Computed values

1. half-Heusler ScPdSb, (001) plane strained biaxially by +0.5%: hybrid DFT (HSE06) calculated lowest direct band-gap energy E$_{dir}$ 1.434 eV
2. V$_3$Mo$_3$Pd$_2$ (R32, rhombohedral): DFT-PBEsol bulk modulus 241 GPa
3. GaAl$_5$NAs$_5$ (P3m1, trigonal): hybrid DFT (HSE06) ρ 3.974 g cm⁻³, average nearest-neighbour interatomic distance 2.306 Å, lattice parameter along the a axis 3.881 Å, unit-cell edge length c 19.00 Å, average N-site bond length (4 nearest neighbors) 2.173 Å
4. Ti$_6$PtAg (Pm$\bar{3}$, cubic): DFT (r2SCAN) average volume per atom 16.3 Å^3/atom
5. HfV3P2 (I4mm): PBEsol+DMFT largest lasting magnetic moment of any d shell in the paramagnetic regime 0.563 μ_B, largest unscreened (instantaneous) d-shell local moment 1.971 μ_B, mass enhancement factor 1.324
6. CsScCdI$_6$ (P312, trigonal): DFT-PBEsol lowest optical phonon frequency at Γ (imaginary shown as negative) 25.55 cm^-1, relative permittivity ε$_r$ (electronic contribution, averaged over directions) 3.981, long-wavelength index of refraction (isotropic average) 1.995, signed birefringence (n$_ε$ − n$_ω$) -0.300
7. Ca$_2$CdI$_2$Br$_4$ (C2/m, monoclinic): rVV10 calculated electronic band gap 2.25 eV
8. Pd$_2$PtAu (P4/mmm, tetragonal): PBEsol+SOC average volume per atom 15.2 Å^3/atom
9. Ca$_2$AuCu (P4/mmm, tetragonal): HISS+SOC electronic DOS in a window of about ±0.2 eV centered on the Fermi energy 0.584 states/eV per atom, mean Fermi velocity ⟨v$_F$⟩ 5.972 10⁵ m/s
10. Na4AgF4Br (Cm): DFT (r2SCAN) Γ-point frequency of the computational cell's topmost phonon branch 348.8 cm^-1
11. MoCo$_2$ (Fd$\bar{3}$m, cubic): hybrid DFT (HSE06) electronic DOS in a window of about ±0.2 eV centered on the Fermi energy 0.363 states/eV per atom, spin polarisation in the vicinity of the Fermi level 5.95 %, largest local magnetic moment (spin contribution) 2.116 μ_B
12. MgZnO2 (P4/mmm), +0.5% uniaxial strain along [110]: evGW0@r²SCAN calculated lowest direct band-gap energy E$_{dir}$ 5.308 eV [measured: MgZnO2 (alloy, P63mc): band gap 4.5 eV (film)]
13. MgZn$_7$S$_2$O$_6$ (P3m1, trigonal): r²SCAN+D4 relative permittivity ε$_r$ (electronic contribution, averaged over directions) 4.455, long-wavelength index of refraction (isotropic average) 2.111
14. Ba2Zn2PSbF2 (P4mm): PET-MAD-S 1.6 (machine-learned potential) stiffness matrix element C44 34.45 GPa, ν$_H$ 0.264, longitudinal wave velocity of the polycrystalline aggregate 4.007 km s⁻¹, aggregate shear-wave velocity V$_S$ 2.270 km s⁻¹, Debye temperature Θ$_D$ from the average sound velocity 267.5 K
15. Mg$_2$Cd$_3$S$_4$Se (Imm2, orthorhombic), (001) plane strained biaxially by +0.75%: HSEsol calculated electronic band gap 2.50 eV
16. Ti$_2$RhPtSi$_2$ (P$\bar{6}$m2, hexagonal): hybrid DFT (HSE06) stiffness matrix element C33 233.8 GPa, stiffness matrix element C44 38.65 GPa, ν$_H$ 0.359, longitudinal wave velocity of the polycrystalline aggregate 5.723 km s⁻¹, aggregate shear-wave velocity V$_S$ 2.682 km s⁻¹, Debye temperature Θ$_D$ from the average sound velocity 371.8 K
17. Ge2BiSbSe5 (Cm), -0.5% uniaxial strain along [100]: hybrid DFT (HSE06) calculated lowest direct band-gap energy E$_{dir}$ 0.549 eV, total energy per atom referenced to zero strain 0.127 meV/atom, axial stress under uniaxial loading (tensile positive) -0.266 GPa
18. Nb$_2$CoAl$_8$ (P4/mmm, tetragonal): MACE-MPA-0 (machine-learned potential) lowest optical phonon frequency at Γ (imaginary shown as negative) 104.5 cm^-1
19. SiSSe (Ima2, orthorhombic), under biaxial strain of +2% in the (010) plane, other dimensions fixed: PET-OMAD-S+D3(BJ) (machine-learned potential) (remark: doubtful: it relaxed to a cell whose proportions differ from the given one's by over 8%) lowest optical phonon frequency at Γ (imaginary shown as negative) 53.90 cm^-1
20. RbMgInF$_4$ (I4mm, tetragonal): DFT-PBEsol formation energy -2.74 eV atom⁻¹
21. HfZrO$_4$ (P$\bar{4}$m2, tetragonal), P = 10 GPa: hybrid DFT (HSE06) calculated electronic band gap 5.63 eV
22. MgCdZnS$_3$ (R3m, rhombohedral): hybrid DFT (HSE06) calculated lowest direct band-gap energy E$_{dir}$ 2.873 eV
23. GaAl$_3$P$_2$Bi$_2$ (R3m, rhombohedral), (0001) plane strained biaxially by +1.5%: SG4 calculated electronic band gap 0.00 eV
24. Ru$_3$AgCu$_2$ (P4/mmm, tetragonal): hybrid DFT (HSE06) lowest optical phonon frequency at Γ (imaginary shown as negative) 69.99 cm^-1
25. SrMnGe (P4/nmm, tetragonal): DFT-PBEsol (remark: doubtful: the run may have ended in a false, metastable or unconverged electronic or spin state) lowest optical phonon frequency at Γ (imaginary shown as negative) 83.06 cm^-1
26. Mg$_4$LaY (F$\bar{4}$3m, cubic), (110) plane strained biaxially by -4.5%: vdW-DF-C09 average volume per atom 24.6 Å^3/atom
27. RuPtO$_4$ (Cmmm, orthorhombic), P = 6 GPa: SevenNet-0 (machine-learned potential) (remark: without LO-TO splitting) ω$_{max}$(Γ) 687 cm^-1
28. Ca$_4$BiSe$_2$I (I4/mmm, tetragonal): DFT (LDA) calculated lowest direct band-gap energy E$_{dir}$ 0.844 eV
29. Heusler MnNi$_2$Al: DFT (LDA) formation energy -0.33 eV atom⁻¹ [measured: MnNi2Al (alloy, Pm-3m): formation enthalpy -128 kJ/mol (high-temperature direct reaction calorimetry)]
30. SrInAlGe$_2$ (P3m1, trigonal): DFT-PBEsol (remark: doubtful) resistivity ρ at 300 K 57.2 μΩ·cm
31. Ru$_3$NbN$_4$ (Pm$\bar{3}$m, cubic): vdW-DF-cx (remark: doubtful: it includes the strain energy of another functional's geometry) formation energy -0.04 eV atom⁻¹
32. SnPtO4 (P2/m): DFT-PBEsol lowest optical phonon frequency at Γ (imaginary shown as negative) 122.2 cm^-1